CdPbSSe (space group R3m), (11-20) surface, 4.1 Å film | DFT (PBE) | electron affinity: 3.1 eV
wurtzite-kesterite Ag₂ZnSiS₄ | MACE-MPA-0+D3(BJ) (machine-learned potential) | formation energy: -0.6 eV per atom
Ge4BiSb3Te10 (space group Pm) | revPBE (remark: doubtful: it includes the strain energy of another functional's geometry) | formation energy: -0.1 eV per atom
CoCuAl₂ (space group Pmn2₁, orthorhombic), (100)-oriented surface, t_film = 6.2 Å | DFT (LDA) | work function: 4.8 eV
LaIrGe3 (space group I4mm), (100) surface, 8.9 Å film | DFT (PBE) | work function: 4.1 eV
SnSi2Ge3 (space group P3m1) | DFT (r2SCAN) | lattice constant a: 4.053 Å | lattice constant c: 9.975 Å | density: 4.596 g/cm³ | mean distance to the nearest neighbour: 2.433 Å | shortest distance between two atoms other than H: 2.383 Å
Sn3CGe2 (space group P3m1), Sb substituting for Sn (next to 4 Ge), 1 in 12 | DFT (PBE) | density of states within about 0.4 eV of the Fermi level: 0.198 states/eV per atom
AuIn (space group Pm, monoclinic) | DFT (PBEsol) | calculated band gap: 0.0 eV; vs lab value: AuIn (phase not stated): band gap 0 eV (a metal, no gap)
CoCu2 (space group P-3m1) | MACE-MPA-0 (machine-learned potential) | bulk modulus: 150 GPa
CrCl3, sheet | WC | largest spin moment on one atom: 2.675 μB
Ta₂O₅ (space group Pmmn, orthorhombic), (010)-oriented surface, t_film = 6.5 Å | DFT (PBEsol) | ionization energy: 5.6 eV
Hg3Zn3Te5Se (space group P31m) | PET-MAD-S 1.6 (machine-learned potential) | formation energy: -0.4 eV per atom
SnS (space group Pnma), (010) surface, 8.1 Å film | DFT (PBE) | ionization energy: 5.1 eV; vs lab value: SnS (Pnma): ionisation energy 4.71 eV (single crystal, 300 K, XPS)
rutile CrO₂, Cr-site Fe, with 25% iron | DFT (PBEsol) | lattice constant a: 4.372 Å | lattice constant c: 2.856 Å | mean distance from the doped site to its 6 nearest neighbours: 1.872 Å | change in volume per atom: -2.174 %
hexagonal Na₃Bi (space group P6₃/mmc, hexagonal), neutral Na self-interstitial, 24-site supercell | DFT (PBEsol) | largest shift of a host atom: 2.985 Å
WMo3S4Se4 (space group P3m1) | PBE+D3(BJ) | lattice constant a: 3.212 Å | lattice constant c: 24.87 Å
ordered Cd₀.₅Zn₀.₅S (space group P3m1, trigonal), (112̄0)-oriented surface, t_film = 3.9 Å | HSE03 | calculated smallest direct gap: 3.551 eV
CdI2-type RhTe₂, (101̄0)-oriented surface, t_film = 16.9 Å | DFT (LDA) (remark: doubtful: it includes the strain energy of another functional's geometry) | surface energy: 0.9 J/m²
beta-Sn (space group I4₁/amd, tetragonal), (100)-oriented surface, t_film = 8.9 Å | DFT (LDA) (remark: doubtful: it includes the strain energy of another functional's geometry) | surface energy: 0.6 J/m²; vs lab value: Sn (I41/amd): mean surface energy 0.685 J/m² (solid-vapour, at the melting point)
diaspore (HAlO2) (space group Pnma), (110) surface, 5.5 Å film | DFT (PBEsol) (remark: doubtful: the cells may differ in a second way, such as a distortion that only some of them made, so their differences needn't come from the stated change) | electron affinity: 3.6 eV
IrPtSi₂ (space group P2₁/m, monoclinic), neutral Ir vacancy, 32-site supercell | PW91 | density of states within about 0.4 eV of the Fermi level: 0.182 states/eV per atom
Ga₂AlP₃ (space group P3m1, trigonal), P-site S (site 3 of 6), with 16.7% sulfur | DFT (PBEsol) | calculated gap between filled and empty levels: 0.000 eV
CoAlO₃ (space group R3̄, rhombohedral), (0001)-oriented surface, t_film = 12.9 Å | DFT (PBEsol) | mean distance to the nearest neighbour: 1.830 Å | distance between the film's outermost nuclei: 10.81 Å | shortest distance between two atoms: 1.744 Å
ordered Ta₁.₅Nb₁.₅Ga₂ (space group Amm2, orthorhombic) | DFT (PBE) | density of states within about 0.4 eV of the Fermi level: 0.399 states/eV per atom
Pb₂SnS₃ (space group P3̄m1, trigonal), Pb-site Bi, sublattice concentration 1/8 | DFT (PBE) | substitution energy: 0.9 eV
ZnWO4 (space group P2/c), (001) surface, 10.0 Å film | DFT (PBE) | surface energy: 0.8 J/m²
ordered Al₁.₅Ga₀.₅O₃ (space group Cm, monoclinic), Ga-site Ge, sublattice concentration 1/4 | SevenNet-l3i5 (machine-learned potential) | substitution energy: 2.1 eV
Zr₂SSe₂Te (space group Pm, monoclinic), sheet, 1-layer slab | PBE+D3(BJ) (remark: doubtful) | work function: 5.0 eV
Au (space group Im3̄m, cubic), (110)-oriented surface, t_film = 9.2 Å | DFT (r2SCAN) | work function: 5.1 eV; vs lab value: Au (fcc, Fm-3m): work function 5.37 eV ((110) face)
2H-AlP, (112̄0)-oriented surface, t_film = 7.7 Å | hybrid DFT (HSE06) | ionization energy: 6.4 eV
TaNb₂Si₆ (space group C222, orthorhombic) | revTPSS | density of states within about 0.4 eV of the Fermi level: 0.313 states/eV per atom
In4Al2As3N3 (space group Cm) | DFT (PBE) | density of states within about 0.4 eV of the Fermi level: 0.057 states/eV per atom | energy of mixing from In2AlN3 and In2AlAs3 in the Cmc21 structure: 115.3 meV/atom